DFT results

[DFT-PBEsol] ZrWNbC3 [P3m1]: volume per atom = 11.2 A^3/atom
[optB88-vdW] Ga2Al2PAs3 [P-4m2], +1% biaxial strain in the (001) plane: average electron effective mass = 0.10 mₑ
[PBEsol+D3] bromargyrite (AgBr): volume per atom = 22.2 A^3/atom [experiment: volume 24.04 Å³/atom (diffraction)]
[RPBE] α-Sn [Fd-3m], under an applied pressure of 3 GPa: volume per atom = 35.2 A^3/atom [experiment: Sn (Fd-3m) at ambient pressure: volume 34.19 Å³/atom (diffraction)]
[DFT-PBEsol] cubic perovskite CsMnF3: formation enthalpy = -2.59 eV atom⁻¹
[DFT-PBE] D022 Mn3Ga, uniaxial strain ∥ [100]: +3%, transverse dimensions constant: net magnetic moment μ = 0.43 μB/atom [experiment: unstrained Mn3Ga (tetragonal D0_22, I4/mmm): saturation moment per atom 0.25 μB (approximate value)]
[DFT-r2SCAN] Rb4Pd3Ni3S8 [C2], biaxial ε∥ = -1%, (001) plane: cell parameter a = 5.819 Å, b = 26.99 Å, unit-cell parameter c = 6.060 Å, mass density = 4.304 g/cm³, average nearest-neighbor distance = 2.510 Å, shortest bond length from Pd to its first coordination sphere = 2.340 Å
[optB88-vdW] HfSSe [P-3m1], under an applied pressure of 2 GPa: volume per atom = 22.8 A^3/atom
[PET-OMAD-S (machine-learned potential)] B5P3As2 [R3m]: lowest zone-center optical phonon frequency (negative if imaginary) = 95.46 cm⁻¹
[DFT-r2SCAN] SnGe [R-3m], biaxial ε∥ = -4.5%, (11-20) plane: mean density of states in a window of roughly ±0.2 eV centred on EF = 0.167 states/eV per atom, average vF = 4.891 10⁵ m/s, ΔE vs. the undeformed cell = 39.67 meV atom⁻¹, average in-plane stress (σxx + σyy)/2 (tensile > 0) = -4.749 GPa
[MACE-MPA-0 (machine-learned potential)] LiCaMg2 [P4/mmm], +3.6% biaxial (001) strain at constant perpendicular cell length (remark: without LO-TO splitting): maximum zone-center phonon frequency (no LO-TO splitting) = 265 cm⁻¹
[DFT-PBE] La2ScTaO7 [Cmmm], lattice fixed to that of La2LuTaO7: average electron effective mass = 1.87 mₑ
[DFT-PBEsol] TaSbO5 [I4mm]: volume per atom = 18.8 A^3/atom
[DFT-PBEsol] Ag2NiSn [P4/nmm]: volume per atom = 16.1 A^3/atom
[TPSS] LiHgCl3 [Pm-3m] (remark: doubtful: it includes the strain energy of another functional's geometry): formation enthalpy = -0.77 eV atom⁻¹
[DFT-PBE] InPb [Pm-3m], lattice fixed to that of LiPb (remark: without LO-TO splitting): maximum zone-center phonon frequency (no LO-TO splitting) = 127 cm⁻¹
[DFT-PBEsol] PbHfO3 [P4mm], -0.8% uniaxial strain along [001]: average lateral strain = 0.226 %
[DFT-PBEsol] OsSbSe [P21/c], +0.8% biaxial strain in the (001) plane: volume per atom = 19.9 A^3/atom
[WC] HgZn3Se2Te2 [Pmm2], +1.5% uniaxial strain along [100], other dimensions held (remark: doubtful: the gap is so narrow that the bands may be inverted): hole effective mass (harmonic mean over directions) = 0.088 mₑ
[DFT-PBE] wurtzite AlN [P6_3mc]: lowest zone-center optical phonon frequency (negative if imaginary) = 236.5 cm⁻¹, one-third of the trace of the high-frequency dielectric tensor = 4.550, n_avg (long-wavelength limit, mean over directions) = 2.133, birefringence n∥ − n⊥ relative to the optic axis = 0.051 [experiment: electronic permittivity 4.6, refractive index 2.15 (infrared)]
[DFT (LDA)] SrZn2N2 [P2/m] (remark: doubtful: the average over energy may be far from the value at the Fermi level itself, and can even change the other way): mean density of states in a window of roughly ±0.2 eV centred on EF = 0.207 states/eV per atom
[rigid-ion Morse (force field)] tausonite (SrTiO3), uniaxial strain ∥ [111]: +1.6%, transverse dimensions constant (remark: without LO-TO splitting): maximum zone-center phonon frequency (no LO-TO splitting) = 686 cm⁻¹ [experiment: unstrained SrTiO3 (cubic perovskite, Pm-3m): highest zone-centre phonon 546.1 cm⁻¹ (single crystal, 300 K, FTIR reflectivity)]
[DFT-PBEsol] Bi2PCl2I, nanosheet: cell parameter a = 4.093 Å, b = 8.241 Å, average nearest-neighbor distance = 2.729 Å, thickness between the outermost atoms = 8.545 Å
[SevenNet-0 (machine-learned potential)] Pb2TiSnO6 [Pmm2]: formation enthalpy = -1.88 eV atom⁻¹